DFT results

* NiRhPt2 (P4/mmm), (101) surface: r2SCAN surface formation energy 2.04 J/m²
* CuTi₃S₆ (P-31m, no. 162): r2SCAN atomic volume 17.6 Å3/atom
* Na3Ge3TaSi2O14 (P1): HSE06 calculated band gap 5.63 eV
* Lu₂Hf₃S₉ (C2/m, no. 12): r²SCAN+D4 bulk modulus 38 GPa
* BaV4Sb2O16 (P-3): r²SCAN+rVV10 net magnetic moment μ 0.00 μB/atom
* BaIrAs₂(001) surface (Cmcm, no. 63): r2SCAN surface formation energy 0.68 J/m²
* half-Heusler VNiSb: r2SCAN density 7.61 g/cm^3, energy relative to competing phases 36 meV per atom, E_coh 4.18 eV per atom, total density of states (TDOS) at E_F 0.59 per eV per atom
* LaSmO₂I₂ (Pmma, no. 51): r2SCAN (remark: 4f levels left out) calculated E_g^dir 4.14 eV
* TlLaO₂ (R-3m, no. 166): r2SCAN bulk modulus 78 GPa
* ScPt₄Al (Cmcm, no. 63): r2SCAN elastic shear modulus 70 GPa, Young's modulus E 189 GPa
* Ba₂AgAsSe(10-14) surface (P6₃/mmc, no. 194): r²SCAN+rVV10 ionisation energy 3.20 eV
* Nb₃S₂ (I4/mmm, no. 139): r²SCAN+D4 exfoliation energy 26.4 meV/Å^2, exfoliation energy without dispersion correction 8.9 meV/Å^2
* Li₂PbTeO₆(0001) surface (R-3, no. 148): r²SCAN+rVV10 VBM depth below vacuum (semi-local functional) 7.10 eV, EA (semi-local DFT) 4.73 eV
* alpha-Sn (Fd-3m, no. 227): r²SCAN+rVV10 (remark: with most of the surface rearranged) elongation of the Wulff shape 1, equilibrium crystal shape (ECS) flatness 1, weighted surface energy of the Wulff shape 0.78 J/m², 5 nm particle formation energy 0.210 eV per atom, equilibrium crystal shape (ECS) sphericity Ψ 0.98; vs experimental value: Sn (I41/amd): mean surface energy = 0.68 J/m² (polycrystal)
* NaLi₂SF (P3m1, no. 156): r²SCAN+rVV10 net magnetic moment μ 0.00 μB/atom
* YCuAs₂ (P4/nmm, no. 129): r²SCAN+rVV10 net magnetic moment μ 0.00 μB/atom
* BaAgC₄ (P6/mmm, no. 191): r²SCAN+rVV10 calculated band gap 0.00 eV
* CuSiAsS (P3m1), (11-20) surface: r2SCAN surface formation energy 0.61 J/m²
* X2-Sc₂SiO₅: r2SCAN calculated band gap 5.08 eV
* Tm₂InSi₂ (P4/mbm, no. 127): r2SCAN elastic shear modulus 55 GPa, Young's modulus E 135 GPa
* CoRhGa2 (Fm-3m): r2SCAN atomic volume 12.8 Å3/atom
* Sr₅Bi₂Te₂ (R-3m, no. 166): r²SCAN+rVV10 E_form -1.44 eV per atom
* KSr₃N₆ (P4/nmm, no. 129): r²SCAN+rVV10 atomic volume 19.1 Å3/atom
* MgZn₂O₃ (Cmc2₁, no. 36): r2SCAN density 4.76 g/cm^3, energy relative to competing phases 34 meV per atom, E_coh 4.23 eV per atom
* Hf₂NbN₃ (I4/mmm, no. 139), treated as non-magnetic: r2SCAN E_form -1.68 eV per atom
* Tl₂Cr₃O₁₂ (Pbcn, no. 60): r²SCAN+U atomic volume 14.6 Å3/atom; vs experimental value: volume = 14.35 Å³/atom (293 K, diffraction)
* Sc₂ZrN (P6₃/mmc, no. 194): r2SCAN elastic shear modulus 55 GPa, Young's modulus E 141 GPa
* Sr₂Bi (P4/nmm, no. 129): r2SCAN bulk modulus 27 GPa
* Li2VS2 (P-3m1): r2SCAN elastic shear modulus 43 GPa, Young's modulus E 105 GPa
* Sc₂ZrGe₃ (Cmcm, no. 63): r2SCAN mean formation energy of a set of vacancies 1.89 eV
* Zr₂Se (Pnnm, no. 58): r²SCAN+rVV10 density 7.21 g/cm^3, energy relative to competing phases -16 meV per atom, E_coh 5.98 eV per atom, total density of states (TDOS) at E_F 0.59 per eV per atom
* SbP₈ (C2/m, no. 12): r²SCAN+rVV10 atomic volume 21.4 Å3/atom